Computed values

OSc₃ (P6₃22, #182) was studied in LDA (remark: doubtful: it includes the strain energy of another functional's geometry), where its ΔEf equals -1.70 eV atom⁻¹.
beta-Li3TaO4 (C2/c) was studied in BEEF-vdW (remark: doubtful: it includes the strain energy of another functional's geometry), where its ΔEf equals -2.57 eV atom⁻¹.
Within BEEF-vdW, WVS4 (Pmma) is found to have a ΔEf of -0.86 eV atom⁻¹.
RuSn₃Sr (I4mm, #107) was studied in PET-OMat-S (machine-learned potential), where its ΔEf equals -0.35 eV atom⁻¹.
Be2Mg5ZnS8 (C2) was studied in HSE06, where its ΔEf equals -1.34 eV atom⁻¹.
Ag₆Al (R3̄, #148) was studied in MS0 (remark: doubtful: it includes the strain energy of another functional's geometry), where its ΔEf equals -0.08 eV atom⁻¹.
Within WC, Y6PbGeC2 (Fm-3m) is found to have a ΔEf of -0.64 eV atom⁻¹.
Within PBEsol, BaF₄Ni (Cmc2₁, #36) is found to have a ΔEf of -2.76 eV atom⁻¹.
Within r2SCAN, Mg2Zn2CdSe4Te (Cm) (remark: doubtful: it includes the strain energy of another functional's geometry) is found to have a ΔEf of -0.95 eV atom⁻¹.
H₃Lu₃SeTe₂ (R32, #155) was studied in vdW-DF-cx, where its ΔEf equals -1.24 eV atom⁻¹.
Within r2SCAN, Al₄As₈GaIn₃ (Pm, #6) is found to have a ΔEf of -0.49 eV atom⁻¹.
Within r2SCAN, AgCuTl2Cl6 (I4/mmm) is found to have a ΔEf of -0.90 eV atom⁻¹.
Within LDA, CaIrSn (P4/nmm) (remark: doubtful: it includes the strain energy of another functional's geometry) is found to have a ΔEf of -0.57 eV atom⁻¹.
Within LDA, CuNiSb₂ (P3̄m1, #164) is found to have a ΔEf of -0.10 eV atom⁻¹.
Within HSE06, Ba₆MoO₁₈W₃ (R3, #146) is found to have a ΔEf of -2.70 eV atom⁻¹.
In the lab, Cl6Rb2Sn (Fm-3m) shows a formation enthalpy of -1529 kJ/mol, or -1.761 eV/atom (powder, 298 K, solution calorimetry). vacancy-ordered double perovskite Cl₆Rb₂Sn (Fm3̄m, #225) was studied in r²SCAN+D3(BJ)-ATM, where its ΔEf equals -1.82 eV atom⁻¹.
Within PBEsol, AgSSeY (P2₁, #4) is found to have a ΔEf of -1.31 eV atom⁻¹.
6H-BaFeO3 (P63/mmc) was studied in r2SCAN, where its ΔEf equals -2.24 eV atom⁻¹.
Al₅As₂Sb₃ (Cm, #8) was studied in LDA (remark: doubtful: it includes the strain energy of another functional's geometry), where its ΔEf equals -0.27 eV atom⁻¹.
Rb3IrO4 (I4/mmm) was studied in SevenNet-0 (machine-learned potential), where its ΔEf equals -1.21 eV atom⁻¹.
Within HSE06, BaSrTe₂ (R3m, #160) is found to have a ΔEf of -1.94 eV atom⁻¹.
Within optB88-vdW, AlPbTi₆ (P3̄m1, #164) (remark: doubtful: it includes the strain energy of another functional's geometry) is found to have a ΔEf of -0.13 eV atom⁻¹.
O₅SiSr₃ (P4/ncc, #130) was studied in vdW-DF-cx (remark: doubtful: it includes the strain energy of another functional's geometry), where its ΔEf equals -3.32 eV atom⁻¹.
MgBePb2P4 (I-4) was studied in SevenNet-0 (machine-learned potential), where its ΔEf equals 0.04 eV atom⁻¹.